Computed values

| compound | symmetry | system | method | remark | result | experimental value |
|---|---|---|---|---|---|---|
| CoIn | P6/mmm, No. 191 | - | DFT-PBEsol | - | density of states within about 0.4 eV of the Fermi energy 1.098 states/eV per atom; spin polarisation near the Fermi level -59.54 %; maximum spin magnetic moment on a single atom 0.924 μ_B | - |
| NbIr3 | Pm-3m | Ag substituting for Nb, 25% Ag | DFT (r2SCAN) | - | density of states within about 0.4 eV of the Fermi energy 0.683 states/eV per atom | - |
| CuZn3Ga(100) surface | Cmcm, No. 63 | 4.3 Å film | DFT (r2SCAN) | - | calculated VBM–CBM gap 0.00 eV | - |
| PbSn2SSe2(110) surface | I4/mmm, No. 139 | 5.9 Å film | DFT-PBEsol | - | surface energy γ 0.17 J/m^2 | - |
| Pt2GeBi | Pbcm, No. 57 | - | hybrid DFT (HSE06) | doubtful: it includes the strain energy of another functional's geometry | formation energy from the elements -0.44 eV/atom | - |
| In2Ga5Sb7 | P1, No. 1 | Sn_{Sb} center (site 5 of 7), 1 in 14 | BEEF-vdW | - | substitution energy E_sub 0.56 eV | - |
| MgIrCoAl(110) surface | F-43m, No. 216 | 8.4 Å film | hybrid DFT (HSE06) | - | calculated VBM–CBM gap 0.00 eV | - |
| CaMgAuAl(001) surface | C2/m, No. 12 | 7.6 Å film | optPBE-vdW | - | work function Φ 3.39 eV | - |
| YAu4 | C2/m, No. 12 | Cd_{Au} center, 1 in 24 | r2SCAN+SOC | - | density of states within about 0.4 eV of the Fermi energy 0.245 states/eV per atom | - |
| SrYPt2P2 | P-3m1 | (11-20) surface, 6.1 Å film | r2SCAN+SOC | doubtful: it includes the strain energy of another functional's geometry | surface energy γ 1.35 J/m^2 | - |
| ordered Sn0.5Ge0.5O2 | Pmmm, No. 47 | Pb_{Sn} center (site 2 of 2), 1 in 6 | DFT-PBEsol | - | substitution energy E_sub 3.23 eV | - |
| Mg2PtAl | P63/mmc, No. 194 | - | DFT-PBEsol | - | density of states within about 0.2 eV of the Fermi energy 0.293 states/eV per atom | - |
| anti-ReO3 cuprous nitride | - | Si_{N} center, 11.1% Si | HSEsol | - | calculated widest gap in the density of states around E_F 0.343 eV; calculated occupied-unoccupied gap 0.223 eV; net magnetic moment of the simulation cell (spin only) 1 μ_B; maximum spin magnetic moment on a single atom 0.156 μ_B | undoped Cu3N (Pm-3m): band gap = 1.75 eV |
| TaHf2S4Te2 | Cm, No. 8 | - | HSE06+D3(BJ) | - | average volume per atom 22.4 Å³/atom | - |
| Ti2Mo2CN | Imm2, No. 44 | - | PET-MAD-S 1.6 (machine-learned potential) | - | compression modulus 213 GPa | - |
| ordered In0.875Al0.125P0.125As0.875 | Pmm2, No. 25 | neutral V_{As} center (site 2 of 7), 32-atom cell, from the pure elements | vdW-DF-cx | doubtful: it includes the strain energy of another functional's geometry | formation energy E_f 1.85 eV | - |
| Zn7S3Te4 | Imm2, No. 44 | neutral V_{S} center (site 2 of 2), 28-atom cell, from the pure elements | hybrid DFT (HSE06) | - | formation energy E_f 3.49 eV | - |
| Ti6TaMoCu4 | I4/mmm, No. 139 | - | hybrid DFT (HSE06) | - | average volume per atom 15.3 Å³/atom | - |
| SiWO5 | C2/c, No. 15 | substitutional vanadium on the Si site, 1 in 4 | TASK | - | net magnetic moment of the simulation cell (spin only) 0.994 μ_B; maximum spin magnetic moment on a single atom 0.409 μ_B | - |
| CdZnSSe | Pmn21 | (100) surface, 14.2 Å film | HISS | - | calculated direct band gap 3.043 eV | Cd0.5Zn0.5S0.5Se0.5 (wurtzite, P63mc): band gap = 2.45 eV (film, 300 K, optical transmission) |
| La4AlSbSeS | P-1 | - | MACE-MPA-0 (machine-learned potential) | - | compression modulus 56 GPa | - |
| YbAl2 | Fd-3m | - | BEEF-vdW | - | density of states within about 0.4 eV of the Fermi energy 0.470 states/eV per atom | - |
| Sc4Ir7Ge6 | Im-3m, No. 229 | Ag_{Ir} center (6-fold site), 14.3% Ag | SCAN | - | density of states within about 0.4 eV of the Fermi energy 0.381 states/eV per atom | - |
| alpha-TeVO4 | P21/c, No. 14 | - | hybrid DFT (HSE06) | - | cell parameter a 5.133 Å; cell parameter along the b axis 4.952 Å; unit-cell parameter c 12.62 Å | a = 5.099, b = 4.934, c = 12.672 Å (crystal structure determination, on the paper's own axes) |